When hexagonal yttrium heptatantalate (YTa7O19) in P-6c2, no. 188 is calculated with HSE06, the calculated E_g (direct) is 4.87 eV, the calculated fundamental gap including spin–orbit effects is 4.66 eV, the D_calc is 8.32 g cm⁻³ and the energy above the lowest-energy combination of other phases is -4 meV per atom.
We ran HSE06 on tetragonal CuInSe4Sn in I-4, no. 82 and found that its calculated E_g (direct) is 1.31 eV.
We ran HSE06 on tetragonal lead bismuth oxyiodide (PbBiO2I) in I4mm, no. 107 and found that its calculated E_g (direct) is 3.06 eV.
We ran HSE06 on monoclinic AsInTe3 in P21/c, no. 14 and found that its calculated E_g (direct) is 1.39 eV, its calculated fundamental gap including spin–orbit effects is 1.16 eV, its D_calc is 5.18 g cm⁻³ and its energy above the lowest-energy combination of other phases is 133 meV per atom.
We ran HSE06 on tetragonal AlCu2GaSe4 in I-4, no. 82 and found that its calculated E_g (direct) is 1.78 eV.
We ran HSE06 on monoclinic GaLa2N3 in C2/c, no. 15 and found that its calculated E_g (direct) is 2.77 eV and its calculated fundamental gap including spin–orbit effects is 2.62 eV.
When HgCdO2 in C2/m is calculated with HSE06, the calculated E_g (direct) is 1.99 eV.
We ran HSE06 on trigonal BaLa4O15Ti4 in P3c1, no. 158 and found that its calculated E_g (direct) is 4.66 eV, its D_calc is 6.18 g cm⁻³ and its energy above the lowest-energy combination of other phases is 29 meV per atom. In experiments on BaLa4O15Ti4 (P-3c1), the band gap is 3.85 eV (powder, diffuse reflectance onset).
We ran HSE06 on cubic Ba2HfO6Ti in Fm-3m, no. 225 and found that its calculated E_g (direct) is 3.99 eV.
We ran r2SCANh on LiInSe2 in Pna21 and found that its calculated E_g (direct) is 2.74 eV, its calculated fundamental gap including spin–orbit effects is 2.62 eV, its D_calc is 4.42 g cm⁻³ and its energy above the lowest-energy combination of other phases is -76 meV per atom. Experimentally, it has a band gap of 2.86 eV (orthorhombic, direct), a band gap of 2.83 eV (300 K, UV-vis-NIR transmission) and a density of 4.47 g/cm³ (orthorhombic).
When Ag2BeSiS4 in Pc is calculated with HSE06, the calculated E_g (direct) is 3.61 eV and the calculated fundamental gap including spin–orbit effects is 3.58 eV.
We ran HSE06 on orthorhombic ordered Cd0.25Zn0.75Se in Pmn21, no. 31 and found that its calculated E_g (direct) is 2.10 eV, its D_calc is 5.28 g cm⁻³ and its energy above the lowest-energy combination of other phases is 8 meV per atom. As measured, Cd0.25Zn0.75Se (alloy, F-43m) has a band gap of 2.46 eV (film, 15 K, photoluminescence).
We ran HSE06 on tetragonal CuInSe4Zn2 in I-42m, no. 121 and found that its calculated E_g (direct) is 1.48 eV and its calculated fundamental gap including spin–orbit effects is 1.38 eV.
When orthorhombic Cu2KSe4Ta in Ama2, no. 40 is calculated with HSE06, the calculated E_g (direct) is 2.57 eV and the calculated fundamental gap including spin–orbit effects is 2.53 eV.
We ran HSE06+D3 on hexagonal Br2HSc in P63/mmc, no. 194 and found that its calculated E_g (direct) is 3.72 eV, its D_calc is 4.64 g cm⁻³ and its energy above the lowest-energy combination of other phases is -16 meV per atom.
When Bi(N3)3 in P-1 is calculated with r2SCANh, the calculated E_g (direct) is 3.35 eV, the calculated fundamental gap including spin–orbit effects is 2.76 eV, the D_calc is 3.91 g cm⁻³ and the energy above the lowest-energy combination of other phases is 645 meV per atom.